First-principles data

r2SCAN+rVV10 gives tetragonal MoSrO4 [I4_1/amd] a formation energy of -2.76 eV per atom. Experimentally, MoSrO4 (I41/a) has a formation enthalpy of -1549 kJ/mol, or -2.676 eV/atom (298 K, Kubaschewski's thermochemical tables).